Simulation summary

With vdW-DF-cx, we obtain for Zn<sub>2</sub>MgO<sub>3</sub> (P-3m1, No. 164) a computed smallest valence-to-conduction band gap at the same k-point of 1.660 eV. Experimentally, Zn2MgO3 (alloy, P63mc) has a band gap of 3.99 eV (film, optical transmission).
With SevenNet-0 (machine-learned potential), we obtain for NbAlCa<sub>2</sub>O<sub>6</sub> (C2/m, No. 12) a mean atomic volume of 11 Å³ per atom.